Calculated properties

Within PBE, a 2D form of Sn6ZnMgO8 (remark: doubtful) is found to have an ionization potential of 5.38 eV. A sheet of B4N3P (R-3m) (1 layer) was studied in r2SCAN+D3(BJ) (remark: doubtful), where its ionization potential equals 6.03 eV. Within HSE06@PBE, a (110) film of ZnSe (about 12 Å thick, with O for the outermost Se) is found to have an ionization potential of 5.84 eV. Within LAK, the (11-20) surface of GaIn4P3As2 (R3m) (slab thickness = 6.2 Å) is found to have an ionization potential of 5.40 eV. Within WC, the (010) surface of Ga2InPSb2 (Imm2) (slab thickness = 8.6 Å) is found to have an ionization potential of 4.44 eV. The (11-20) surface of In4As3Sb (P3m1) (8.9 Å film) was studied in PBE+D3(BJ), where its ionization potential equals 4.86 eV. A 2D form of rhombohedral bismuth iodide (2 monolayers) was studied in r2SCAN+rVV10, where its ionization potential equals 6.65 eV. In the lab, BiI3 (R-3) shows an ionisation energy of 6.3 eV (film, ultraviolet photoelectron spectroscopy). Within PBEsol, the (100) surface of LaSi2TaO8 (I-4m2) (slab thickness = 6.9 Å) is found to have an ionization potential of 7.25 eV. Within PBE, the (11-20) surface of SnSiGe2 (R3m) (6.3-Å-thick slab passivated with hydrogen) is found to have an ionization potential of 4.74 eV. Within PBE, the (11-20) surface of K4NaCl5 (R-3m) (8.8 Å film) is found to have an ionization potential of 5.91 eV. Within SCAN, the (100) surface of Al2Ga2InP5 (Imm2) (slab thickness = 5.9 Å) is found to have an ionization potential of 5.43 eV. Within PBE, the (010) surface of Cd5SeTe4 (R3m) (slab thickness = 6.9 Å) is found to have an ionization potential of 5.36 eV. Within PBE+D3(BJ), the (11-20) surface of Zn2MgO3 (P3m1) (slab thickness = 4.9 Å) is found to have an ionization potential of 5.65 eV. Within HSE06@PBE, a 2D form of MoSeTe (P-3m1) (number of layers: 1) (remark: doubtful) is found to have an ionization potential of 4.89 eV. The (11-20) surface of AlInPAs (R3m) (slab thickness = 8.1 Å) was studied in RPBE, where its ionization potential equals 5.20 eV. The (100) surface of CaBa2B2O6 (C2/m) (slab thickness = 12.6 Å) was studied in HSE06@PBE, where its ionization potential equals 5.32 eV.